Formula  Space group  System  Theory  Remark  Result  lab value
PtSeS  P3m1  neutral interstitial oxygen, 36-site supercell, all Δμ = 0 relative to the elemental phases  MACE-MPA-0 (machine-learned potential)  doubtful: it includes the strain energy of another functional's geometry  formation energy 0.24 eV  -
silicon dicarbide  P-3m1  (11-20) face, 8.7 Å slab  PBEsol  -  surface energy 1.84 J/m2  -
AlSc2N3  Immm  (001) face, 9.2 Å slab  LDA  -  electron affinity 2.80 eV  -
CoCu  C2/m  (100) surface, 4.0 Å film  r2SCAN  -  density of states within about 0.2 eV of the Fermi level 0.783 states/eV per atom; spin polarisation near the Fermi level -62.27 %; largest spin moment on one atom 1.849 μB  -
ordered W0.5Mo0.5O3  Pmc2_1  2D slab, 1-layer slab  rev-vdW-DF2  -  hole mass (harmonic mean over directions) 1.201 m_e  -
In6Se3TeS2  Cm  -  PBE+D3  doubtful: it includes the strain energy of another functional's geometry  energy of mixing from In2SeS and In2SeTe in the R3m structure -3.446 meV/atom  -
CoZn  P63/mmc  -  PET-OMat-S (machine-learned potential)  -  formation energy 0.04 eV/atom  -
CuAgIn2Se4  I-4  -  PBE  -  elastic Debye temperature 198.1 K  -
Cu2AgNi  I-4m2  -  EAM (force field)  without LO-TO splitting  highest zone-center phonon 236 cm-1  -
AlGaPSb  R3m  (11-20) face, 6.1 Å slab  PBEsol  -  work function 4.78 eV  -
TiGeO4  P63mc  -  LDA  -  volume 22.4 Å³/atom  -
WTeS  C2/m  2D slab, 1-layer slab  r2SCAN  -  electron affinity 3.47 eV  -
β-antimony tetroxide  -  -  r2SCAN+rVV10  -  formation energy -1.57 eV/atom  Sb2O4 (phase not stated): formation enthalpy -908 kJ/mol (298 K)
InGaSSe  P63mc  sheet, 1 layer  rev-vdW-DF2  -  cleavage energy 0.26 J/m2  -
ordered Ga0.25Al0.75Sb  R3m  (11-20) face, 4.4 Å slab  BLYP+D3  -  ionization potential 4.58 eV  -
Sn4As3  R-3m  -  r2SCAN  doubtful  density of states within about 0.2 eV of the Fermi level 0.318 states/eV per atom  -
zirconium tetraiodide  P2/c  -  PET-MAD-S 1.6+D3(BJ) (machine-learned potential)  -  formation energy -1.37 eV/atom  ZrI4 (phase not stated): formation enthalpy -485.3 kJ/mol (298 K)
ordered NbBr2.5Cl1.5  Cm  -  PET-MAD-S 1.6+D3(BJ) (machine-learned potential)  -  shear modulus (Hill average) 8.50 GPa; Young's modulus (Hill average) 21.86 GPa; highest zone-centre vibration of the computed cell 342.8 cm⁻¹; energy of mixing from NbCl4 and NbBr4 in the C2/m structure 10.59 meV/atom  -
zirconium monosilicide  P6_3/mmc  -  PBEsol  -  lattice constant a 3.692 Å; lattice constant c 6.807 Å; density 4.930 g/cm³; mean distance to the nearest neighbour 2.728 Å; shortest distance between two atoms 2.728 Å  ZrSi (B27 orthorhombic, Pnma): density 5.56 g/cm³
Ta3Ti2C5  C2/m  -  PBEsol  -  density of states within about 0.4 eV of the Fermi level 0.297 states/eV per atom  -
PbSb2O6-type SrSb2O6  P-31m  -  PBEsol  -  lattice constant a 5.312 Å; lattice constant c 5.370 Å; density 5.405 g/cm³; mean distance to the nearest neighbour 2.069 Å; shortest distance between two atoms 2.010 Å  a = 5.272, c = 5.366 Å
wurtzite magnesium oxide  P6_3mc  neutral missing magnesium atom, magnesium-rich, 36 atoms/cell  PBEsol  -  formation energy 8.92 eV  -
orthorhombic zinc germanium nitride  Pna2_1  (100) face, 13.5 Å slab  HSE06@PBE  -  theoretical smallest direct gap 2.419 eV  bulk ZnGeN2 (Pna21): band gap 3.2 eV (powder, diffuse reflectance at room temperature)
W3Ta2  Fmmm  (010) face, 6.8 Å slab  PBEsol  -  work function 4.92 eV  -